Calculated properties

monoclinic GeSn2S3Se3 (space group #8), two-dimensional structure, 2-layer-thick film
functional: rev-vdW-DF2
remark: doubtful
conduction band minimum below the vacuum level: 5.56 eV

α-MoO3 (space group #62), two-dimensional structure, 2-layer-thick film
functional: PBE0@PBE
ionisation energy: 9.95 eV
expt.: MoO3 (Pnma): ionisation energy 9.5 eV

trigonal Sr2CaF6 (space group #164), neutral interstitial hydrogen (H_i), 36 atoms per supercell
functional: LDA
net spin magnetization integrated over the cell: 1 μ_B

triclinic CsSb2Se4 (space group #2)
functional: PBEsol
cell parameter a: 6.464 Å
length of lattice vector b: 7.088 Å
c-axis length: 9.670 Å

orthorhombic PdAg2ZnAl4 (space group #38)
functional: PBEsol
enthalpy of formation: -0.22 eV atom⁻¹

hexagonal La2O2S (space group P-3m1), (10-11) surface, 12.4 Å film
functional: PBEsol+D3(BJ)
remark: doubtful: it includes the strain energy of another functional's geometry
specific surface energy: 0.97 J m-2

L12 NiPt3, neutral nickel vacancy defect (Vac_Ni), 32-atom cell, Pt-rich growth conditions
functional: PBEsol
remark: doubtful
formation energy E_f: 0.83 eV

orthorhombic ordered NiGe0.5Si0.5 (space group #26), (0 1 0) facet, thickness t = 11.5 Å
functional: RPBE
vacuum work function: 3.88 eV

tetragonal RuO2 (space group #136), (0 0 1) facet, thickness t = 10.8 Å
functional: CHGNet 0.3.0 (machine-learned potential)
specific surface energy: 1.16 J m-2

GeTe, (11-20)-oriented film, t ≈ 10 Å, outermost Ge atoms replaced with Pb
functional: LDA
ionisation energy: 4.36 eV

orthorhombic InAlGaAs3 (space group #20)
functional: HSE06@PBE
calculated band gap: 1.28 eV

orthorhombic VCoSi (space group #62)
functional: PET-OMat-S (machine-learned potential)
cell volume per atom: 12.1 Å^3/atom
expt.: volume 12.23 Å³/atom (293 K, diffraction)

trigonal ordered In0.25Ga0.75N (space group #156), oxygen-for-nitrogen substitution (O_N) (site 4 of 4), 25% O doping
functional: PBE
cell parameter a: 3.332 Å
c-axis length: 11.12 Å
mean dopant-site bond length (CN = 4): 2.130 Å
ΔV_atom/V_atom: 4.275 %

delafossite CuInO2, mercury-for-indium substitution (Hg_In), 1-in-7 replacement
functional: PBEsol
remark: doubtful
substitutional energy: 3.54 eV

triclinic ordered In0.5Ga0.5As (space group #1), neutral arsenic vacancy defect (Vac_As) (site 6 of 6), 24 atoms per supercell
functional: r²SCAN
mean radial displacement of the defect's first coordination shell (positive outward): -0.277 Å
maximum atomic displacement in the host lattice: 0.529 Å

BaSr3Pb4 (space group Cm)
functional: PBE
mean Ba–neighbor distance (9 nearest neighbors): 3.762 Å
mean Sr–neighbor distance (9 nearest neighbors): 3.726 Å